{"formula": "NbSn₂S₆", "sg": "R3̄, no. 148", "xc": "rVV10", "remark": "without LO-TO splitting", "highest zone-center phonon frequency [cm-1]": 323}
{"formula": "In₇NAs₆", "sg": "R3m, no. 160", "xc": "r2SCAN", "formation energy [eV/atom]": -0.24}
{"formula": "YReNi₄", "sg": "F4̄3m, no. 216", "xc": "BEEF-vdW", "volume [Å³/atom]": 14.0}
{"formula": "ilmenite-type MgGeO3", "sg": "R-3", "case": "-0.5% uniaxial strain along [0001]", "lab value": "unstrained MgGeO3 (Pbca): optical gap = 5.68 eV (polycrystal, 295 K, diffuse reflectance)", "xc": "HSE06", "calculated smallest direct gap [eV]": 6.144, "hole mass (harmonic mean over directions) [m_e]": 1.774, "energy relative to the unstrained cell [meV/atom]": 0.272, "uniaxial stress, positive in tension [GPa]": -1.452}
{"formula": "Ga₂AlB₂P₅", "sg": "R3m, no. 160", "case": "+2% uniaxial strain along [0001], other dimensions held", "xc": "PET-OMAD-S (machine-learned potential)", "energy relative to the unstrained cell [meV/atom]": 4.794, "uniaxial stress, positive in tension [GPa]": 4.519}
{"formula": "Y₄Te₃S₄", "sg": "C2/m, no. 12", "xc": "SCAN", "calculated band gap [eV]": 1.73}
{"formula": "Pd5PbSb", "sg": "P4/mmm", "xc": "PET-OMAD-S (machine-learned potential)", "bulk modulus [GPa]": 141}
{"formula": "Na₂ZnSiSe₄", "sg": "I4̄2m, no. 121", "case": "on the lattice of Na2CdSiSe4", "xc": "DD-r²SCANH", "onset of strong absorption (10 per μm) [eV]": 3.898, "reflectance at 589 nm [%]": 14.17, "refractive index at 589 nm": 2.208, "extinction coefficient at 589 nm": 0.000, "refractive index at 193 nm": 2.445, "extinction coefficient at 193 nm": 1.149}
{"formula": "Y₂CoNi₃Si₄", "sg": "P4̄m2, no. 115", "xc": "PBEsol+DMFT", "largest lasting moment of a d shell in the paramagnet [μB]": 0.332, "largest instantaneous moment of a d shell [μB]": 1.417, "mass enhancement of the quasiparticles": 1.284}
{"formula": "Rb3KIn4P4H4", "sg": "R3m", "xc": "HSE06", "mean electron effective mass [m_e]": 0.16}
{"formula": "CaSn₂Zn₃O₆", "sg": "P4mm, no. 99", "xc": "r2SCAN", "density of states within about 0.4 eV of the Fermi level [states/eV per atom]": 0.029}
{"formula": "Ni₂InCuSn₄", "sg": "P3̄m1, no. 164", "xc": "r2SCAN", "formation energy [eV/atom]": -0.09}
{"formula": "Nb₂CoTa₅", "sg": "Imm2, no. 44", "xc": "MACE-MPA-0 (machine-learned potential)", "shear modulus (Hill average) [GPa]": 55.82, "Young's modulus (Hill average) [GPa]": 153.5, "Poisson's ratio (Hill average)": 0.375, "longitudinal speed of sound in a polycrystal [km/s]": 4.497, "transverse speed of sound in a polycrystal [km/s]": 2.011, "elastic Debye temperature [K]": 261.2}
{"formula": "CaYSe₂", "sg": "P4/mmm, no. 123", "xc": "r2SCAN", "density of states within about 0.4 eV of the Fermi level [states/eV per atom]": 0.292}
{"formula": "ordered Mo₁.₅W₁.₅Si", "sg": "R32, no. 155", "xc": "PBEsol", "calculated band gap [eV]": 0.00}
{"formula": "C₄H₁₀N₁₂O₈", "sg": "C2/c, no. 15", "xc": "r²SCAN+D3(BJ)", "remark": "doubtful: the k-points may have missed a band edge, or a crossing of bands", "hole mass (harmonic mean over directions) [m_e]": 2.429}